Simulation summary

Task: estimate the PET-OMat-S (machine-learned potential) result for Ag2 Ir2 Ni1 (R-3m) (remark: without LO-TO splitting).
Answer: highest zone-center phonon frequency 222 cm⁻¹

Task: estimate the HSE06+D3(BJ) result for Sn4ZrS9Te (P3m1) (remark: without LO-TO splitting).
Answer: highest zone-center phonon frequency 371 cm⁻¹

Q: What does Tersoff (force field) give for Ge1 Si3 (P2/m) (biaxially strained by -1% in the (010) plane) (remark: without LO-TO splitting)?
A: The highest zone-center phonon frequency is 541 cm⁻¹.
When Si0.75Ge0.25 (diamond-type random alloy, Fd-3m) is measured, the highest zone-centre phonon is 502 cm⁻¹ (film, 300 K, Raman scattering).

Task: estimate the DFT-r2SCAN result for Mg2 S1 Se1 (P3m1) (remark: without LO-TO splitting).
Answer: highest zone-center phonon frequency 336 cm⁻¹